tetragonal SrAgSn3 [#107] was studied in HSE06, where its average DOS within approximately ±0.2 eV of the Fermi level equals 0.265 states/eV per atom.

Within r²SCAN, RbTaF3 [Pm-3m] (-2.25% biaxial strain in the (001) plane, other dimensions held) is found to have an average DOS within approximately ±0.2 eV of the Fermi level of 1.023 states/eV per atom, a ΔE vs. the undeformed cell of 9.851 meV/atom and a mean biaxial stress (tension positive) of -4.925 GPa.

trigonal Sc2CH2 [#164] was studied in HSE06, where its average DOS within approximately ±0.2 eV of the Fermi level equals 0.081 states/eV per atom.

Within PBEsol, SrRhAl4Si2 [P4/mmm] is found to have an average DOS within approximately ±0.2 eV of the Fermi level of 0.216 states/eV per atom.

tetragonal Ti2CN [#141] was studied in BEEF-vdW, where its average DOS within approximately ±0.2 eV of the Fermi level equals 0.325 states/eV per atom.

hexagonal HfGe [#194] (started as wurtzite) was studied in AM05, where its average DOS within approximately ±0.2 eV of the Fermi level equals 0.159 states/eV per atom and its structural energy difference relative to the Fm-3m form equals 429.4 meV/atom.

hexagonal TaRh2 [#194] was studied in LDA, where its average DOS within approximately ±0.2 eV of the Fermi level equals 0.886 states/eV per atom.

tetragonal Sc2RuNi [#123] (at 10 GPa) was studied in WC, where its average DOS within approximately ±0.2 eV of the Fermi level equals 0.406 states/eV per atom.

Within HISS, orthorhombic TaTiSi2 [#31] (on the lattice of ZrTiSi2) is found to have an average DOS within approximately ±0.2 eV of the Fermi level of 0.405 states/eV per atom.

Within HSE06, tetragonal Ta5V [#123] (+3% uniaxial strain along [110], other dimensions held) is found to have an average DOS within approximately ±0.2 eV of the Fermi level of 1.141 states/eV per atom, a ΔE vs. the undeformed cell of 14.44 meV/atom and a σ (uniaxial, tension positive) of 7.944 GPa.

Within r²SCAN, rhombohedral WRu3Ge4 [#146] is found to have an average DOS within approximately ±0.2 eV of the Fermi level of 0.646 states/eV per atom.

CrAs2 [C2/m] (+4.5% uniaxial strain along [001]) was studied in PBEsol, where its average DOS within approximately ±0.2 eV of the Fermi level equals 0.367 states/eV per atom, its ΔE vs. the undeformed cell equals 20.34 meV/atom and its σ (uniaxial, tension positive) equals 9.788 GPa.

Within HSE06, Si7C [Amm2] (-2% biaxial strain in the (010) plane) is found to have an average DOS within approximately ±0.2 eV of the Fermi level of 0.053 states/eV per atom.

Within HISS, tetragonal VNi2Ag [#123] (on the lattice of VPd2Ag) is found to have an average DOS within approximately ±0.2 eV of the Fermi level of 0.649 states/eV per atom and a mean Fermi velocity ⟨v_F⟩ of 4.405 10⁵ m/s.

TiAl3-type Pd3In [#139] (+2.25% uniaxial strain along [110]) was studied in optB88-vdW, where its average DOS within approximately ±0.2 eV of the Fermi level equals 0.393 states/eV per atom, its mean Fermi velocity ⟨v_F⟩ equals 6.626 10⁵ m/s, its ΔE vs. the undeformed cell equals 2.306 meV/atom and its σ (uniaxial, tension positive) equals 1.801 GPa.

Ni3Sn-type La3Al [#194] was studied in LDA, where its average DOS within approximately ±0.2 eV of the Fermi level equals 1.208 states/eV per atom.

tetragonal Cu2GaZn3 [#115] was studied in HSE06, where its average DOS within approximately ±0.2 eV of the Fermi level equals 0.293 states/eV per atom.

Within rev-vdW-DF2, tetragonal HfZrPd2Cu2Al2 [#115] is found to have an average DOS within approximately ±0.2 eV of the Fermi level of 0.417 states/eV per atom.

tetragonal InSb [#129] (on the lattice of InBi) was studied in HSE06+D3(BJ) (remark: doubtful), where its average DOS within approximately ±0.2 eV of the Fermi level equals 0.167 states/eV per atom and its mean Fermi velocity ⟨v_F⟩ equals 6.721 10⁵ m/s.

Within PBEsol, trigonal W2ZrTiN4 [#156] is found to have an average DOS within approximately ±0.2 eV of the Fermi level of 0.448 states/eV per atom, a polycrystalline shear modulus in the Voigt-Reuss-Hill approximation of 145.4 GPa, a polycrystalline Young's modulus (Hill) of 379.1 GPa, a C11 of 578.6 GPa, a C12 of 205.7 GPa and a C13 of 190.0 GPa.

cubic perovskite SrFeO3 [Pm-3m] (-1.5% biaxial strain in the (110) plane) was studied in rVV10, where its average DOS within approximately ±0.2 eV of the Fermi level equals 0.242 states/eV per atom, its spin polarization near the Fermi level equals -32.42 %, its maximum spin magnetic moment on a single atom equals 2.801 μB, its ΔE vs. the undeformed cell equals 5.901 meV/atom and its mean biaxial stress (tension positive) equals -5.224 GPa. Experiment gives unstrained SrFeO3 (cubic perovskite, Pm-3m) an ordered moment of 2.96 μB (single crystal, for Fe, 2 K, single-crystal neutron diffraction).

Within HISS, monoclinic Ba2CaNbO6 [#12] (-3% uniaxial strain along [100]) is found to have an average DOS within approximately ±0.2 eV of the Fermi level of 0.539 states/eV per atom, a ΔE vs. the undeformed cell of 2.387 meV/atom and a σ (uniaxial, tension positive) of -3.108 GPa.

orthorhombic HfCuZn [#71] was studied in HSE06, where its average DOS within approximately ±0.2 eV of the Fermi level equals 0.602 states/eV per atom.

cubic V6IrNi [#200] was studied in PBEsol, where its average DOS within approximately ±0.2 eV of the Fermi level equals 0.962 states/eV per atom, its polycrystalline shear modulus in the Voigt-Reuss-Hill approximation equals 114.0 GPa, its polycrystalline Young's modulus (Hill) equals 294.8 GPa, its C11 equals 432.2 GPa, its C12 equals 139.9 GPa and its C44 equals 96.46 GPa.

LaLu2In3 [P4/mmm] was studied in LDA, where its average DOS within approximately ±0.2 eV of the Fermi level equals 0.602 states/eV per atom.

Ni6Cu2C [Fm-3m] (on the lattice of Ni6Zn2C) was studied in r²SCAN, where its average DOS within approximately ±0.2 eV of the Fermi level equals 0.988 states/eV per atom.

Within PBEsol, tetragonal BaVNiP2 [#119] is found to have an average DOS within approximately ±0.2 eV of the Fermi level of 0.452 states/eV per atom, a spin polarization near the Fermi level of 49.28 % and a maximum spin magnetic moment on a single atom of 0.865 μB.

tetragonal Pt8NiPd [#83] (-0.8% biaxial strain in the (001) plane) was studied in PBEsol, where its average DOS within approximately ±0.2 eV of the Fermi level equals 1.682 states/eV per atom, its spin polarization near the Fermi level equals -14.33 %, its maximum spin magnetic moment on a single atom equals 0.622 μB, its ΔE vs. the undeformed cell equals 1.555 meV/atom and its mean biaxial stress (tension positive) equals -2.264 GPa.

cubic Pt3Al [#221] (-2.4% biaxial strain in the (001) plane) was studied in r²SCAN, where its average DOS within approximately ±0.2 eV of the Fermi level equals 0.632 states/eV per atom, its mean Fermi velocity ⟨v_F⟩ equals 4.091 10⁵ m/s and its mean biaxial stress (tension positive) equals -9.958 GPa.

tetragonal SnGe2 [#141] was studied in vdW-DF-C09, where its average DOS within approximately ±0.2 eV of the Fermi level equals 0.071 states/eV per atom.

Within LAK, cubic Ti2MoCr [#225] (remark: not the ground state) is found to have an average DOS within approximately ±0.2 eV of the Fermi level of 0.786 states/eV per atom, a mean Fermi velocity ⟨v_F⟩ of 3.300 10⁵ m/s, a spin polarization near the Fermi level of -46.62 % and a maximum spin magnetic moment on a single atom of 3.276 μB.

Within HSE06, rhombohedral Ta4Mo [#166] (+2.25% uniaxial strain along [11-20], other dimensions held) is found to have an average DOS within approximately ±0.2 eV of the Fermi level of 0.862 states/eV per atom, a ΔE vs. the undeformed cell of 8.005 meV/atom and a σ (uniaxial, tension positive) of 6.566 GPa.